Simulation summary

- manganese monoantimonide in No. 194: r2SCAN (remark: doubtful) volume 22 Å³ per atom [measured: volume 21.57 Å³/atom (diffraction)]
- ScAgCdAl in F-43m: SevenNet-0 (machine-learned potential) volume 19 Å³ per atom
- MoCuAl4 in No. 139: LDA volume 17 Å³ per atom
- ordered Zr0.5Ti0.5O2 in No. 119: PBE volume 13 Å³ per atom
- ordered Hf0.25Ti0.75O2 in No. 12: AM05 volume 11 Å³ per atom
- Mg2Hg2S3Se in No. 160: PET-OMAD-S (machine-learned potential) volume 25 Å³ per atom
- CuZnS4 in P21/c: r2SCAN volume 17 Å³ per atom
- YScPb in No. 139: PET-OMat-S (machine-learned potential) volume 28 Å³ per atom